Simulation summary

Q: What does rev-vdW-DF2 give for K3TaSe5 [P21]?
A: The formation enthalpy is -1.0 eV atom⁻¹.

Task: estimate the r2SCAN meta-GGA result for Al2Si [P21/m].
Answer: formation enthalpy 0.0 eV atom⁻¹

Q: What does r2SCAN meta-GGA give for Ba2Ir2S5 [P2/c]?
A: The formation enthalpy is -1.2 eV atom⁻¹.

Q: What does r2SCAN+rVV10 give for SiCO4 [I-4m2, No. 119]?
A: The formation enthalpy is -2.0 eV atom⁻¹.

Task: estimate the r2SCAN meta-GGA result for PON (phosphoryl nitride) [P1, No. 1].
Answer: formation enthalpy -1.0 eV atom⁻¹
When PON (alloy, I-42d) is measured, the formation enthalpy is -371.7 kJ/mol, or -1.284 eV/atom (298 K, high-temperature solution calorimetry in sodium molybdate melt).

Q: What does r2SCAN+U give for BaLaV2O6 [P4_2/mmc, No. 131]?
A: The formation enthalpy is -3.1 eV atom⁻¹.

Q: What does r2SCAN meta-GGA give for CeCoB4 [Cmmm, No. 65]?
A: The formation enthalpy is -0.5 eV atom⁻¹.

Q: What does r2SCAN meta-GGA give for FeAgAl2 [Fm-3m, No. 225]?
A: The formation enthalpy is -0.1 eV atom⁻¹.